Calculated properties

Compound & Space group & System & Method & Remark & Ionization energy [eV] & lab value \\
\hline
SnBiSbTe4 & R3m & free-standing 2D crystal, 1-layer-thick film & LDA & doubtful & 4.78 & - \\
ordered W0.5Mo0.5S0.5Te1.5 & C2/m & free-standing 2D crystal, layer count 2 & r²SCAN & - & 5.26 & - \\
Al2CS & R3m & (11-20) surface, 5.2 Å film & PBEsol & - & 4.46 & - \\
Mo3S4Se2 & - & free-standing 2D crystal & r2SCAN+D3(BJ) & doubtful & 5.66 & - \\
β-Ge3N4 (0001) surface & - & 7.7 Å thick layer & HSE06@PBE & - & 6.82 & - \\
2H-ScCuO2 (11-20) surface & - & 4.9 Å thick layer & r2SCAN+D3(BJ) & - & 4.14 & - \\
ordered GeS0.5Se0.5 & - & free-standing 2D crystal & HSEsol & - & 4.68 & - \\
CuGaS2 (100) surface & Pmn2_1 & 5.7 Å thick layer & r2SCAN+D3(BJ)-ATM & - & 5.46 & - \\
WS2 & P6_3/mmc & free-standing 2D crystal, layer count 3 & PBE+D3(BJ) & - & 5.12 & WS2 (R3m): ionisation energy = 5.74 eV (film, 1 layer) \\
Cu2O (111) surface & Pn-3m & 4.8 Å thick layer & LDA & - & 5.51 & ionisation energy = 5.78 eV ((111) face, 90 K, 6 eV laser photoemission) \\
cristobalite-type GeO2 (001) surface & P4_12_12 & 9.0 Å thick layer & rSCAN & - & 8.40 & - \\
TiSiO4 (100) surface & Cmmm & 12.5 Å thick layer & HSEsol & - & 8.78 & - \\
ordered Mg0.5Zn0.5O (11-20) surface & P3m1 & 4.9 Å thick layer & r²SCAN & - & 5.83 & - \\
BaBiO2Cl & Cmcm & (100) surface, 8.7 Å film & r2SCAN+D3(BJ) & - & 4.82 & - \\
C & Fd-3m & (111) surface, 6.2 Å film, hydrogen-capped & PW91 & - & 3.92 & - \\
gray tin (Sn) & - & (001) surface, H-passivated thin film, t = 6.5 Å & PBEsol+D3 & - & 5.04 & - \\
InSbSe3 & R3m & free-standing 2D crystal, 1-layer-thick film & MS2 & doubtful & 5.39 & - \\
zinc-blende Sn0.5Ge0.5 (110) surface & - & H-passivated thin film, t = 11.0 Å & PBE & - & 4.49 & - \\
GaN & - & thin film exposing the (001) face, around 8 Å in thickness & RPBE & - & 4.52 & - \\
ordered In0.375Ga0.625Se & Cm & free-standing 2D crystal, 1-layer-thick film & PBE0@PBE & - & 6.62 & - \\
SiO2 & - & thin film exposing the (001) face, approx. thickness 9 Å, Se instead of the outermost O & PBE & - & 6.45 & - \\
rutile TiO2 (110) surface & P4_2/mnm & 6.5 Å thick layer & PBE & - & 7.43 & ionisation energy = 7.67 eV (single crystal, (110) face, UPS work function plus XPS valence-band edge) \\
ordered Sn0.5Ge0.5O2 (001) surface & I4_1/a & 8.2 Å thick layer & HSE06@PBE & - & 9.24 & - \\
ordered InTe0.5Se0.5 & Cm & free-standing 2D crystal, 1-layer-thick film & LDA & - & 5.60 & - \\
GaAlSe3 & Cm & (010) surface, 3.8 Å film & PBEsol & - & 5.19 & - \\
K4BePAs & R3m & (11-20) surface, 11.3 Å film & RPBE+D3 & - & 2.59 & - \\
HgZnS2 & P3m1 & (11-20) surface, 4.0 Å film & rev-vdW-DF2 & - & 6.25 & - \\
chalcopyrite AgInTe2 (110) surface & - & 7.0 Å thick layer & PBE & - & 5.24 & - \\
ordered Ga0.6Al0.4As0.2Sb0.8 (100) surface & Imm2 & 6.4 Å thick layer & LDA & - & 4.83 & - \\
Ba2S3 (110) surface & I4_1md & 4.3 Å thick layer & HSE06 & - & 4.88 & - \\
anhydrite (CaSO4) & - & (100) surface, 3.5 Å thick layer & LDA & - & 7.45 & - \\
CuPt-ordered In2AsSb & R3m & (11-20) surface, 6.6 Å film & vdW-DF-C09 & - & 4.70 & - \\